With PBEsol, we obtain for Ge4 Hf3 Ta4 Ti1 (#107) a volume of 17.6 A^3/atom.

Calculations on Mg4SiGeO8 (F-43m) with LDA yield an average electron effective mass of 0.37 mₑ.

With HSEsol+SOC, we obtain for Mo1 Ti5 (#164) a theoretical electronic band gap of 0.00 eV.

With HSE06, we obtain for Al1 Ga1 N1 P1 (#160) (biaxial ε_∥ = -0.5%, (0001) plane) a volume of 15.3 A^3/atom.

Calculations on In2 Te5 (#87) (biaxial ε_∥ = -4.5%, (001) plane) with r2SCAN yield a strain perpendicular to the (001) plane of 1.428 %.

With PBEsol, we obtain for Sc2Co3Ga (R-3m) (remark: without LO-TO splitting) a highest-frequency Γ mode without LO–TO splitting of 351 cm⁻¹.

With WC, we obtain for Ga2 Se2 Te1 (#12) a volume of 23.6 A^3/atom. In experiments on Ga2 Se2 Te1 (I41md), the volume is 28.26 Å³/atom (diffraction).

With HSE06, we obtain for Cu1 Ga1 Hg2 S3 Te1 (#1) a formation energy of -0.43 eV/atom.

Calculations on Ga1 Ir2 Ti1 (#139) with RPA@r²SCAN yield a formation energy of -0.84 eV/atom.

Calculations on LaYCu2O4 (P-3m1) with SevenNet-l3i5+D3(BJ) (machine-learned potential) yield a K_0 of 110 GPa.

With r²SCAN+SOC, we obtain for CrB-type YGe (Cmcm) (-3.6% uniaxial strain along [100]) an electronic DOS in a window of about ±0.2 eV centered on the Fermi energy of 0.510 states/eV per atom, a Fermi velocity averaged over the Fermi surface of 4.534 10⁵ m/s and a σ (uniaxial, tension positive) of -4.543 GPa.

Calculations on pyrochlore Lu2V2O7 (Fd-3m) (+1.2% uniaxial strain along [110]) with r2SCAN yield a density of 7.688 g/cc, an average nearest-neighbor distance ⟨d_NN⟩ of 1.985 Å, a d_min(V–first shell) of 1.916 Å, a largest V–ligand distance in the first coordination shell of 1.949 Å and an average Poisson strain of -0.376 %.

With HSE06, we obtain for As4 Mg2 Si1 Sn1 (#82) a K_0 of 59 GPa.

Calculations on BaSr2S3 (P-3m1) with HSE06+BSE yield a refractive index at 589 nm including excitonic effects of 2.387.

With r2SCAN, we obtain for Au1 Ti3 (#123) a density of 8.309 g/cc, an average nearest-neighbor distance ⟨d_NN⟩ of 2.855 Å, an a-axis lattice constant of 2.961 Å, a c lattice constant of 7.765 Å and an average Au-site bond length (12 nearest neighbors) of 2.890 Å.

With r2SCAN, we obtain for Se1 Si1 Y2 (#123) a density of 4.828 g/cc, an average nearest-neighbor distance ⟨d_NN⟩ of 2.896 Å, an a-axis lattice constant of 4.113 Å, a c lattice constant of 5.792 Å and an average Y-site bond length (6 nearest neighbors) of 2.904 Å.

Calculations on Ge1 Mo1 (#129) with PBEsol+DMFT yield a theoretical electronic band gap of 0.00 eV.

Calculations on In1 Ni2 Pd1 (#123) with SevenNet-l3i5 (machine-learned potential) yield a volume of 14.4 A^3/atom.

Calculations on ordered BeTe0.75Se0.25 (#38) (biaxial ε_∥ = +1%, (010) plane) with PET-MAD-S 1.6+D3(BJ) (machine-learned potential) yield a softest optical mode frequency at q = 0 (negative if unstable) of 23.17 cm⁻¹.

With PBEsol, we obtain for Cu1 Gd1 O1 Se1 (#129) (+0.75% uniaxial deformation along [100]) a softest optical mode frequency at q = 0 (negative if unstable) of 58.70 cm⁻¹.

Calculations on Cu2 Hf1 Pt1 (#123) with SevenNet-0 (machine-learned potential) yield a softest optical mode frequency at q = 0 (negative if unstable) of 63.96 cm⁻¹.

Calculations on Ba1 F6 Sn1 (#67) with SevenNet-l3i5+D3(BJ) (machine-learned potential) yield a formation energy of -3.11 eV/atom.

With r2SCAN, we obtain for Au2 Mg1 Pd3 (#164) (remark: without LO-TO splitting) a highest-frequency Γ mode without LO–TO splitting of 229 cm⁻¹.

Calculations on B1 Ga1 In2 P4 (#25) with PBEsol yield a softest optical mode frequency at q = 0 (negative if unstable) of 64.22 cm⁻¹, a direction-averaged lattice contribution to the thermal conductivity at room temperature of 17.65 W m⁻¹ K⁻¹ and an average lattice thermal conductivity of the isotopically pure crystal at room temperature of 17.86 W m⁻¹ K⁻¹.